Calculated properties

compound; symmetry; functional; remark; atomic volume [Å³/atom]; observed
vacancy-ordered double perovskite Cs2SnBr6; Fm-3m; SevenNet-0 (machine-learned potential); -; 39; -
C1 Hf2 N2 V1; #44; PBEsol; "not the ground state; doubtful"; 11; -
Ge1 Ni4 Si3; #6; PET-OMat-S (machine-learned potential); -; 13; -
KF; Fm-3m; PBEsol; -; 19; volume = 19.11 Å³/atom (diffraction)